Simulation summary

Calculations on the (10-10) surface of NiAs-type SnCu [P63/mmc] (14.2 Å film) with DFT (PBEsol) (remark: doubtful) yield a DOS within ~0.2 eV of EF of 0.366 states/eV per atom.

Calculations on N substituting for C (next to 2 Mo, 1 Nb and 3 Zr) in Zr2NbMoC4 [P-1] (1 in 16) with DFT (PBE) yield a DOS within ~0.4 eV of EF of 0.340 states/eV per atom.

With PET-MAD-S 1.6 (machine-learned potential), we obtain for a (10-10)-oriented α-Li3N surface (12.5 Å thin film) a surface energy per unit area of 0.55 J m⁻².

With DFT (PBEsol), we obtain for CuS2Zn [P3m1, #156] a lowest zone-center optical phonon frequency (negative if imaginary) of 70.42 cm⁻¹.

Calculations on P substituting for Se (site 1 of 4) in W2MoReSe8 [Pmm2] (1 in 16) with r²SCAN+D3(BJ) (remark: doubtful: the cells may differ in a second way, such as a distortion that only some of them made, so their differences needn't come from the stated change) yield a DOS within ~0.4 eV of EF of 0.254 states/eV per atom.

Calculations on a sheet of O2PbZn [P4mm, #99] (number of layers: 2) with rVV10 (remark: doubtful) yield an electron affinity (EA) of 3.81 eV.

Calculations on neutral Va_Ga in beta-GaSe (supercell of 32 atoms, under selenium-rich conditions) with MACE-MPA-0+D3(BJ) (machine-learned potential) yield a ΔEf of 1.26 eV.

With DFT (PBEsol), we obtain for neutral Sn_Zn in ordered Cd0.5Zn0.5SnO3 [R3, #146] (40-atom supercell) a mean outward relaxation of the nearest neighbours around the defect of 0.029 Å and a maximum host-atom displacement Δr_max of 0.164 Å.

Calculations on the (11-20) surface of NbBSi2 [R3m] (6.2 Å film) with DFT (PBE) (remark: doubtful: it includes the strain energy of another functional's geometry) yield a surface energy per unit area of 1.21 J m⁻².

Calculations on Bi3SbY4 [Pm-3m, #221] with MACE-MPA-0 (machine-learned potential) yield a bulk elastic modulus of 53 GPa.

Calculations on RbCdF3 [Pm-3m] with DFT (PBE) yield a lattice parameter along the a axis of 4.503 Å, a ρ of 4.636 g/cc, a mean NN distance of 2.438 Å and a mean separation ⟨d⟩ between rubidium and its 12 closest neighbors of 3.184 Å. When it is measured, a = 4.399 Å (cubic perovskite) and the density is 4.971 g/cm³ (perovskite (cubic), 298 K, X-ray).

With DFT (PBE), we obtain for ZrTaSiGe [Pmmm] a mean separation ⟨d⟩ between tantalum and its 4 closest neighbors of 2.688 Å.

With SevenNet-0 (machine-learned potential), we obtain for Cd3ZnTeSe3 [R3m] a heat of formation of -0.60 eV per atom.

Calculations on the (110) surface of Ta2NbRu3 [P4/mmm] (6.4 Å film) with DFT (PBEsol) yield a surface energy per unit area of 2.58 J m⁻².

With GFN1-xTB (tight binding), we obtain for Al4As3P [P-43m] a bulk elastic modulus of 69 GPa.

Calculations on Sb_Ge in CGeS4 [I-4, #82] (site fraction 1/5) with r²SCAN+D3(BJ) yield a net spin magnetization integrated over the cell of 1 Bohr magnetons and a largest atomic spin magnetic moment of 0.140 Bohr magnetons.

Calculations on Bi substituting for Ge (site 2 of 4) in SnSi3Ge4 [P3m1] (1 in 16) with DFT-LDA yield a DOS within ~0.4 eV of EF of 0.166 states/eV per atom.

With DFT (PBEsol), we obtain for a (110)-oriented zinc blende BP surface (4.8 Å thin film) a surface energy per unit area of 2.22 J m⁻².

With r²SCAN+rVV10, we obtain for GeNiPdSi [P2_1/m, #11] a V/N of 14.0 A^3/atom.

With DFT (PBEsol), we obtain for a sheet of HfS4V [C2/m, #12] (number of layers: 2) a DOS within ~0.2 eV of EF of 0.471 states/eV per atom, a near-EF spin polarization of 83.76 % and a largest atomic spin magnetic moment of 0.981 Bohr magnetons.

With SevenNet-l3i5 (machine-learned potential), we obtain for the (010) surface of Ta2O5 [Cmmm] (13.0 Å film) a surface energy per unit area of 0.66 J m⁻².

With HSE06@PBE, we obtain for NbReS8W2 [Pmm2, #25] (remark: doubtful: the step to a band edge, which was taken from another method's bands, may not hold here) a computed width of the largest electronic gap close to EF of 1.102 eV and a computed gap between the highest occupied and lowest unoccupied levels of 1.102 eV.

With MACE-MPA-0 (machine-learned potential), we obtain for the (010) surface of Ga3AlP2As2 [Cm] (4.0 Å film) a surface energy per unit area of 0.61 J m⁻².

Calculations on hcp Pt with MEAM (force field) yield a V/N of 15.0 A^3/atom. In experiments on Pt (Fm-3m), the volume is 15.09 Å³/atom (diffraction).

With HSE06@PBE, we obtain for the (10-10) surface of CdZn2Se3 [P63mc] (7.1 Å film) a computed direct gap Eg,dir of 2.406 eV.

Calculations on Br_S (next to 3 Cd and 3 Zn) in CdMgS3Zn [P3m1, #156] (site fraction 1/12) with PBE+D3 (remark: doubtful: it includes the strain energy of another functional's geometry) yield a substitution energy of 0.38 eV.

Calculations on ordered In0.25Al0.75Sb [Amm2, #38] with HSE06@PBE yield a computed width of the largest electronic gap close to EF of 1.441 eV and a computed gap between the highest occupied and lowest unoccupied levels of 1.441 eV.

With DFT (PBE), we obtain for neutral Cu_In in ordered CuIn0.5Al0.5O2 [P-3m1, #164] (32-atom supercell) (remark: doubtful) a net spin magnetization integrated over the cell of 0.125 Bohr magnetons and a largest atomic spin magnetic moment of 0.064 Bohr magnetons.

With DFT (PBE), we obtain for a sheet of ordered HfSnSe1.5S2.5 [Cm, #8] (1L nanosheet) (remark: doubtful) an electron affinity (EA) of 6.36 eV.

With DFT (PBE), we obtain for MnP-type PtGe [Pnma] a DOS within ~0.4 eV of EF of 0.268 states/eV per atom.

Calculations on NiPd2PtSi4 [Pm, #6] with r2SCAN meta-GGA yield a DOS within ~0.4 eV of EF of 0.262 states/eV per atom.

With rev-vdW-DF2, we obtain for a sheet of C [R-3m] (3 layers) a cleaving energy of 0.38 J m⁻².